YLiSe2 (R-3m, #166) / PBEsol / computed min. direct gap 2.564 eV
2H-AgCoO2 (P63/mmc) / HSE03 / computed min. direct gap 3.110 eV
LiOH (P4/nmm, #129) / PBE+D3 / computed min. direct gap 4.242 eV
berlinite AlPO4, +2% biaxial strain in the (0001) plane, other dimensions held / PBE+D3(BJ) / computed min. direct gap 5.519 eV
AlGaSe3 (C2/m, #12) / HSE06@PBE / computed min. direct gap 0.878 eV
Ga2InP3 (P3m1, #156), -3% uniaxial strain along [0001], other dimensions held / HSE06@PBE / computed min. direct gap 1.827 eV
InB7N8 (Cmm2), at 2 GPa / LDA / computed min. direct gap 2.656 eV
AlGa7P3As5 (Pm, #6) / HSE06@PBE / computed min. direct gap 1.831 eV
WNa3N3 (Cc, #9), +0.5% biaxial strain in the (010) plane / PBE0@PBE / computed min. direct gap 3.499 eV
Sn2PbSi5 (Pm), +1.2% biaxial strain in the (001) plane / LAK / computed min. direct gap 0.536 eV
Au2CsBr3 (Cmcm, #63), on the lattice of CsAu2I3 / HSE06@PBE / computed min. direct gap 2.454 eV
HfZrPb2O6 (P4/mmm, #123) / mBJ / computed min. direct gap 3.484 eV
Ag2SiTeO6 (R3, #146) / PBE+D3 / computed min. direct gap 0.505 eV
LiNaB2O4 (I-4, #82), -3.6% uniaxial strain along [110] / PBE+D3(BJ) / computed min. direct gap 6.988 eV
MoSSe (P6_3mc, #186), +1.6% biaxial strain in the (0001) plane / PBE0 / computed min. direct gap 2.718 eV
CuAu-ordered GaAlN2 (P-4m2), -1% biaxial strain in the (110) plane / GW (G₀W₀@PBE) / computed min. direct gap 3.878 eV
TiHf3O8 (P-4m2, #115) / HSE06 / computed min. direct gap 3.899 eV
Sn3GeO4 (Cm), +2% uniaxial strain along [001], other dimensions held / HSE06@PBE / computed min. direct gap 2.376 eV
hexagonal La2O2S (P-3m1, #164), +2.4% uniaxial strain along [0001] / r2SCAN / computed min. direct gap 3.724 eV
wurtzite GaAs / r²SCAN+SOC / computed min. direct gap 0.510 eV [observed: GaAs (sphalerite, F-43m): band gap 1.43 eV (at Γ)]
CuAg3I4 (P-43m, #215), +0.8% biaxial strain in the (110) plane / PBE+D3(BJ) / computed min. direct gap 1.074 eV
alpha-Cs3Sb2Cl9 (P321, #150), -1.5% biaxial strain in the (11-20) plane / PBE0@PBE / computed min. direct gap 3.811 eV [observed: unstrained Cs3Sb2Cl9 (orthorhombic beta phase, Pnma): optical gap 2.98 eV (UV-vis diffuse reflectance)]
K3Br2I (P-6m2, #187), on the lattice of Tl3Br2I / HSE06@PBE / computed min. direct gap 4.492 eV
rutile-type NiF2 / PBEsol (remark: doubtful) / computed min. direct gap 0.980 eV [observed: band gap 9.0 eV]
AlCuCl2Br2 (Cm, #8), +2% uniaxial strain along [010] / r²SCAN+D3(BJ) / computed min. direct gap 1.954 eV [observed: unstrained AlCuCl2Br2 (alloy, P-42c): optical gap 4.39 eV (diffuse reflectance onset)]
PbZrO3 (P4mm) / HSE06@PBE / computed min. direct gap 3.735 eV
AlSb / GW (G₀W₀@PBE) / computed min. direct gap 2.225 eV [observed: smallest direct gap 2.3 eV]
stannite SnZnAg2S4, +3.6% shear strain between [110] and [001] / HSE06 / computed min. direct gap 1.200 eV
CdZn3S4 (Pm), -1.6% biaxial strain in the (100) plane / PBEsol / computed min. direct gap 1.663 eV [observed: Cd0.25Zn0.75S (alloy, P63mc): band gap 3.2 eV (film, optical absorption)]
Ge2BiSbS5 (R3m, #160) / rVV10 (remark: doubtful: the gap is so narrow that the bands may be crossed or inverted) / computed min. direct gap 0.196 eV
cubic perovskite SnCaO3 / HSEsol / computed min. direct gap 4.492 eV
wurtzite InAs (P63mc) / PBEsol0 / computed min. direct gap 0.982 eV [observed: InAs (wurtzite, P63mc): band gap 0.48 eV (nanostructure, 10 K, polarized photocurrent spectroscopy)]